Calculated properties

Q: What does r2SCAN meta-GGA give for VCrGaC [P3m1] (P3m1 atomic arrangement with 17% mixed pairs)?
A: The density of states within about 0.4 eV of the Fermi level is 0.693 states/eV per atom and the energy relative to the P63mc order is -0.797 meV/atom.

Task: estimate the DFT (PBEsol) result for Nb11Mo [Immm].
Answer: density of states within about 0.4 eV of the Fermi level 1.300 states/eV per atom

Q: What does rev-vdW-DF2 give for ReSSe [Pm]?
A: The density of states within about 0.4 eV of the Fermi level is 0.309 states/eV per atom.

Q: What does DFT (PBEsol) give for LaFeO3 [Pnma]?
A: The density of states within about 0.4 eV of the Fermi level is 0.565 states/eV per atom, the spin polarisation near the Fermi level is -63.74 % and the largest spin moment on one atom is 2.562 μB.
In experiments on it, the ordered moment is 3.9 μB (orthorhombic perovskite, for Fe).

Task: estimate the DFT (PBEsol) result for orthorhombic La2CuO4 (ε_biax = +2% in the (001) plane, all other strains zero).
Answer: density of states within about 0.4 eV of the Fermi level 0.157 states/eV per atom, energy relative to the unstrained cell 10.06 meV/atom and mean in-plane stress, positive in tension 6.078 GPa

Task: estimate the HSE06 hybrid DFT result for Y5Zr3N8 [R-3m].
Answer: density of states within about 0.4 eV of the Fermi level 0.187 states/eV per atom

Q: What does DFT (PBEsol) give for CaRuCuSi2 [F222] (F222-type ordering)?
A: The density of states within about 0.4 eV of the Fermi level is 0.463 states/eV per atom and the energy relative to the I-4m2 order is -29.36 meV/atom.

Q: What does rev-vdW-DF2 give for MoReS4 [P-3m1] (at 1 GPa)?
A: The density of states within about 0.4 eV of the Fermi level is 0.553 states/eV per atom.

Q: What does r2SCAN meta-GGA give for InGa2Sb3N6 [Amm2]?
A: The density of states within about 0.4 eV of the Fermi level is 0.150 states/eV per atom.

Task: estimate the r2SCAN meta-GGA result for BaNi2Zn3 [Cmcm] (shear strain of +2.25% between the [001] and [010] directions).
Answer: density of states within about 0.4 eV of the Fermi level 0.549 states/eV per atom, energy relative to the unstrained cell 1.305 meV/atom and shear stress 1.045 GPa

Q: What does DFT (PBEsol) give for Ga2AlTe4 [C2] (remark: doubtful: the cells may differ in a second way, such as a distortion that only some of them made, so their differences needn't come from the stated change)?
A: The density of states within about 0.4 eV of the Fermi level is 0.459 states/eV per atom and the energy relative to the I-42m order is 20.71 meV/atom.

Q: What does DFT-LDA give for Si5Se7 [C2/m] (remark: doubtful: the average over energy may be far from the value at the Fermi level itself, and can even change the other way)?
A: The density of states within about 0.4 eV of the Fermi level is 0.293 states/eV per atom.